{"compound": "Cs2HgSe", "space_group": "Fm-3m", "method": "PET-OMAD-S+D3(BJ) (machine-learned potential)", "lowest optical phonon at the zone centre (negative if imaginary) [cm⁻¹]": 46.43}
{"compound": "orthorhombic sodium fluoborate", "system": "[010]–[001] shear strain: +1.2%", "measured": "unstrained NaBF4 (Cmcm): refractive index = 1.301 (at 589 nm, least principal value, optical mineralogy)", "method": "DFT (PBEsol)", "lowest optical phonon at the zone centre (negative if imaginary) [cm⁻¹]": 41.69, "mean electronic relative permittivity": 1.781, "long-wavelength refractive index (mean over directions)": 1.335}
{"compound": "R8 elemental silicon", "space_group": "R-3", "system": "under uniaxial strain of -0.5% in the [0001] direction", "method": "SCC-DFTB (tight binding)", "lowest optical phonon at the zone centre (negative if imaginary) [cm⁻¹]": 133.7}
{"compound": "matlockite (PbFCl)", "space_group": "P4/nmm", "method": "DFT (PBE)", "lowest optical phonon at the zone centre (negative if imaginary) [cm⁻¹]": 46.82}
{"compound": "InSbSTe2", "space_group": "R3m", "method": "PBE+D3(BJ)", "lowest optical phonon at the zone centre (negative if imaginary) [cm⁻¹]": 40.80}
{"compound": "tetragonal lanthanum carbide", "space_group": "I4/mmm", "method": "r2SCAN meta-GGA", "lowest optical phonon at the zone centre (negative if imaginary) [cm⁻¹]": 288.9}
{"compound": "Co2GeP", "space_group": "P-6m2", "method": "PET-OMat-S (machine-learned potential)", "lowest optical phonon at the zone centre (negative if imaginary) [cm⁻¹]": 164.7}
{"compound": "InAlAsSb", "space_group": "R3m", "system": "-2.4% biaxial strain in the (0001) plane", "method": "DFT (PBE)", "lowest optical phonon at the zone centre (negative if imaginary) [cm⁻¹]": 45.53}
{"compound": "CrHfN4Ti2", "space_group": "Pmmm", "method": "MACE-MPA-0 (machine-learned potential)", "lowest optical phonon at the zone centre (negative if imaginary) [cm⁻¹]": 113.7}
{"compound": "GaInO6Y2", "space_group": "R3", "system": "keeping the Sc2InGaO6 lattice", "method": "DFT (PBEsol)", "lowest optical phonon at the zone centre (negative if imaginary) [cm⁻¹]": 158.7}
{"compound": "HgNa2O2", "space_group": "I4/mmm", "method": "PET-OMat-S (machine-learned potential)", "lowest optical phonon at the zone centre (negative if imaginary) [cm⁻¹]": 113.9}
{"compound": "Ge11Sn", "space_group": "P3m1", "method": "PET-MAD-S 1.6 (machine-learned potential)", "lowest optical phonon at the zone centre (negative if imaginary) [cm⁻¹]": 33.11}
{"compound": "ClMg2P", "space_group": "R3m", "method": "DFT (PBE)", "lowest optical phonon at the zone centre (negative if imaginary) [cm⁻¹]": 68.49}
{"compound": "AlN3Sc2", "space_group": "Immm", "method": "MACE-MPA-0 (machine-learned potential)", "lowest optical phonon at the zone centre (negative if imaginary) [cm⁻¹]": 108.4}
{"compound": "Zn2SeTe", "space_group": "P3m1", "system": "+3% shear strain between [1-100] and [0001]", "method": "MACE-MPA-0 (machine-learned potential)", "lowest optical phonon at the zone centre (negative if imaginary) [cm⁻¹]": 45.89}
{"compound": "NaNbSe3", "space_group": "R3c", "method": "DFT (PBEsol)", "lowest optical phonon at the zone centre (negative if imaginary) [cm⁻¹]": 16.03}
{"compound": "Li2AuGa", "space_group": "F-43m", "method": "SevenNet-l3i5 (machine-learned potential)", "lowest optical phonon at the zone centre (negative if imaginary) [cm⁻¹]": 97.10}
{"compound": "AlO6Pb2Ta", "space_group": "P4/mmm", "method": "DFT (PBEsol)", "lowest optical phonon at the zone centre (negative if imaginary) [cm⁻¹]": 20.94, "mean electronic relative permittivity": 6.737, "long-wavelength refractive index (mean over directions)": 2.595}
{"compound": "α-cuprous aluminum chloride", "system": "uniaxial strain ∥ [001]: +1%, transverse dimensions constant", "method": "DFT (PBEsol)", "lowest optical phonon at the zone centre (negative if imaginary) [cm⁻¹]": 52.54, "mean electronic relative permittivity": 3.150, "long-wavelength refractive index (mean over directions)": 1.775, "birefringence (extraordinary less ordinary index)": 0.050}
{"compound": "fluorite MgF2", "space_group": "Fm-3m", "system": "-1% uniaxial strain along [110]", "method": "DFT (PBE)", "lowest optical phonon at the zone centre (negative if imaginary) [cm⁻¹]": 217.6}
{"compound": "C4Nb3Ta", "space_group": "C2/m", "method": "PET-OMat-S (machine-learned potential)", "lowest optical phonon at the zone centre (negative if imaginary) [cm⁻¹]": 89.42}
{"compound": "MoSi6W2", "space_group": "C222", "system": "under uniaxial strain of -1.5% in the [001] direction", "method": "DFT (PBEsol)", "lowest optical phonon at the zone centre (negative if imaginary) [cm⁻¹]": 158.0}
{"compound": "yttrium monoaluminate", "space_group": "Imma", "system": "under uniaxial strain of +0.75% in the [001] direction", "measured": "unstrained YAlO3 (orthorhombic distorted perovskite (Pbnm), Pnma): electronic permittivity = 3.625 (single crystal, along b, 300 K, spectroscopic ellipsometry); unstrained YAlO3 (perovskite): refractive index = 1.94 (emission peak 347 nm)", "method": "DFT (PBEsol)", "lowest optical phonon at the zone centre (negative if imaginary) [cm⁻¹]": 113.3, "mean electronic relative permittivity": 4.265, "long-wavelength refractive index (mean over directions)": 2.065}
{"compound": "Mg3SSe2", "space_group": "I-4m2", "method": "r2SCAN meta-GGA", "lowest optical phonon at the zone centre (negative if imaginary) [cm⁻¹]": 74.11}